Formula, Space group, Case, Method, Remark, Result, measured
Ni3Ga2Sb2(110) slab, #12, 10.9 Å film, GGA-PBE, -, electron work function 4.4 eV, -
CdZnSnO4, #74, "Cd_{Zn}^0 center, 28-atom cell", mBJ, -, computed largest gap near EF 2.383 eV; computed energy separation between the highest filled and lowest empty states 2.383 eV, -
BiSb5Se3Te6, #8, "two-dimensional (2D) nanosheet, 2 layers", HSE06@PBE, -, E_vac − E_VBM 5.0 eV, -
L11 NiCu, #166, -, AM05, -, DOS near EF (about ±0.2 eV) 0.935 states/eV per atom; avg. Fermi velocity vF 3.253 10⁵ m/s, -
BaSrPt2As2, P-3m1, "K substituting for Ba, 1 in 4", PET-OMat-S (machine-learned potential), -, ΔE_sub 1.7 eV, -
rock-salt LaTe, Fm-3m, "(001) surface, 13.0 Å film", PBE+SOC, -, electron work function 2.9 eV, -
As2Se3, -, "I substituting for Se (site 1 of 3) in a sheet, 8.33% I", GGA-PBEsol, doubtful, electron work function 4.3 eV, -
In2Al3P2As3, R3m, -, GGA-PBEsol, -, softest optical mode frequency at q = 0 (negative if unstable) 36.19 cm^-1, -
wurtzite gallium antimonide(11-20) slab, #186, 4.3 Å film, GGA-PBEsol, -, E_vac − E_VBM 5.1 eV, GaSb (F-43m): ionisation energy 4.76 eV
ordered Tl2CTe0.5Se0.5, #160, -, PET-MAD-S 1.6 (machine-learned potential), -, formation energy 0.7 eV/atom, -
wurtzite gallium phosphide, #186, "Zn_{Ga} center, 1 in 18", GGA-PBEsol, -, computed largest gap near EF 1.294 eV; computed energy separation between the highest filled and lowest empty states 0.000 eV, "GaP (P63mc): band gap 2.19 eV (nanostructure, film, 10 K, photoluminescence excitation)"
HfZrSe4, I-4m2, "(100) surface, 10.5 Å film", HSE06, -, computed lowest direct bandgap 1.500 eV, -
InTe (indium monotelluride), #12, "(010) surface, 8.8 Å film", PW91, -, E_vac − E_VBM 4.6 eV, -
PbSiAs2, #160, -, r2SCAN+D3(BJ), doubtful: it includes the strain energy of another functional's geometry, formation energy 0.1 eV/atom, -
Pb (lead), -, "film with its surfaces parallel to the (0001) planes, about 15 Å thick, with Ge for the outermost Pb", GGA-PBEsol, -, electron work function 4.4 eV, -
SnSi5(11-20) slab, #156, "6.0 Å film, hydrogen-capped", GGA-PBEsol, -, slab thickness between the outermost non-H nuclei 4.267 Å; shortest distance between non-H atoms 2.342 Å, -